Simulation summary

We ran optB88-vdW on a Pd-on-Si substitution in C40 CrSi2 (No. 180) (1 in 18) (remark: doubtful: it includes the strain energy of another functional's geometry) and found that its substitutional energy is 1.03 eV.
We ran DFT-LDA on CaSe4Y2(110) surface (No. 74) (11.6 Å film) and found that its CBM depth below vacuum is 4.02 eV.
We ran HISS+SOC on a slab model of the (110) surface of CaMg3Sr2 (about 9 Å thick (on the ordered crystal's own axes), with Na for the outermost Ca) and found that its DOS near E_F (about ±0.2 eV) is 0.735 states/eV per atom.
We ran HSEsol on Fe2PtTa (No. 119) and found that its calculated E_g is 0.00 eV.
When Cs2F6Pt(11-20) surface (No. 164) (12.4 Å film) is calculated with HSE03, the calculated E_g is 4.16 eV.
We ran r2SCAN-L on IrNb4Ru5(100) surface (No. 2) (8.9 Å film) and found that its DOS near E_F (about ±0.2 eV) is 0.727 states/eV per atom.
We ran r2SCAN meta-GGA on Mn2Ir2Ni5 (C2/m) and found that its magnetic moment is 1.18 μB/atom.
We ran r2SCAN meta-GGA on a neutral Rh vacancy in CrFe4Rh (F-43m) (24-atom cell, from the pure elements) and found that its E_form is 4.41 eV.
When a neutral In vacancy (site 1 of 4) in In4Ga3AlAs8 (Pm) (32-atom cell) is calculated with HSE06 hybrid DFT, the calculated largest spacing between adjacent energy levels near the Fermi level is 0.416 eV and the calculated electronic gap between occupied and empty levels is 0.000 eV.
Experiment gives YNi2Al3 (P6/mmm) a = 9.02, c = 4.07 Å (HoNi2.6Ga2.4 type). When YNi2Al3 (P6/mmm) is calculated with r2SCAN meta-GGA, the unit-cell edge length a is 8.983 Å and the cell length c is 4.040 Å.
When a W-on-Mo substitution (site 3 of 3) in a sheet of Mo3ReS10Ta (1 in 6) is calculated with r2SCAN meta-GGA, the CBM depth below vacuum is 4.83 eV.
We ran HSE06 hybrid DFT on MnNi5(100) surface (No. 65) (5.2 Å film) and found that its magnetic moment is 1.38 μB/atom.
When Ge2InKO6(001) surface (No. 15) (8.2 Å film) is calculated with DFT (PBEsol), the CBM depth below vacuum is 4.86 eV.
When GaPdRuZn (No. 216) is calculated with HSE06 hybrid DFT, the calculated E_g is 0.00 eV.
When Zr10MoW (P-1) is calculated with r2SCAN meta-GGA, the volume is 21.9 Å³ per atom.
We ran r2SCAN+D3(BJ)-ATM+SOC on PSnSr4(101) surface (No. 123) (13.1 Å film) (remark: doubtful: it includes the strain energy of another functional's geometry) and found that its surface energy σ is 0.53 J/m².
When AgAu2CsSe2 (No. 12) is calculated with r2SCAN meta-GGA, the unit-cell edge length a is 10.17 Å, the b-axis lattice constant is 6.500 Å and the cell length c is 5.886 Å.
When a Ni-on-Zn substitution in chalcopyrite As2GeZn (No. 122) (6.25% Ni) is calculated with r2SCAN meta-GGA (remark: doubtful: the moment doesn't fit the electron count, so bands are partly filled on this k-mesh), the calculated electronic gap between occupied and empty levels is 0.000 eV.
Experiment gives PdSnU (antiferromagnetic phase, P63mc) an ordered moment of 2 μB (for U). When PdSnU (No. 194) is calculated with SOGGA11, the DOS near E_F (about ±0.4 eV) is 1.628 states/eV per atom, the near-E_F spin polarization is 34.10 % and the highest spin moment of any atom is 2.146 μB.
We ran r2SCAN meta-GGA on Mg5ZnN4 (Pmmn) and found that its calculated largest spacing between adjacent energy levels near the Fermi level is 1.420 eV and its calculated electronic gap between occupied and empty levels is 1.420 eV.
When a neutral Ni vacancy defect (next to 5 Au, 3 In and 3 Ni) in Au3In3Ni3Pd (No. 156) (30-atom cell) is calculated with r2SCAN meta-GGA, the mean radial displacement of the defect's first coordination shell (positive outward) is -0.035 Å and the largest atomic shift in the host crystal is 0.172 Å.
We ran DFT (PBEsol) on a Bi-on-Ge substitution (5-fold site) in Fe2Ge3 (No. 116) (1 in 24) (remark: doubtful) and found that its substitutional energy is 2.08 eV.
When a neutral Ti vacancy defect (site 1 of 4) in C4Nb3Ti5 (No. 8) (24-atom cell) is calculated with WC, the DOS near E_F (about ±0.4 eV) is 0.635 states/eV per atom.
We ran r2SCAN+D3(BJ)-ATM+SOC on MgSnZr2 (No. 139) and found that its DOS near E_F (about ±0.2 eV) is 0.551 states/eV per atom and its mean Fermi velocity ⟨v_F⟩ is 4.535 10⁵ m/s.
We ran DD-RSH-CAM on Cu substituting for Ge in GeS2 (P42/nmc) (1 in 8) and found that its calculated electronic gap between occupied and empty levels is 0.000 eV.
We ran r2SCAN+D3(BJ) on Pd4S7Se (No. 156) and found that its ΔE_f is -0.32 eV atom⁻¹.
When Mg5Rh6V(010) surface (No. 65) (19.4 Å film) is calculated with rev-vdW-DF2, the WF is 4.15 eV.
When a slab model of the (100) surface of CaRuSn (about 9 Å thick (on the ordered crystal's own axes)) is calculated with r2SCAN meta-GGA, the calculated E_g is 0.00 eV.
We ran DFT (PBEsol) on a neutral N vacancy defect in C2IKN2 (No. 12) (24-atom cell) and found that its net spin magnetic moment per cell is 1 μB and its highest spin moment of any atom is 0.577 μB.
We ran HSE06 hybrid DFT on Ag3AuLa3(100) surface (No. 44) (7.4 Å film) (remark: doubtful: it includes the strain energy of another functional's geometry) and found that its surface energy σ is 0.83 J/m².
When La2Pd3Pt9Sb2 (No. 139) is calculated with DFT (PBEsol), the ΔE_f is -0.52 eV atom⁻¹.
We ran WC on HgSSeZn (No. 9) (remark: doubtful: it includes the strain energy of another functional's geometry) and found that its enthalpy of mixing ΔH_mix from the I-42d end members Hg2SSe and Zn2SSe is 6.612 meV per atom.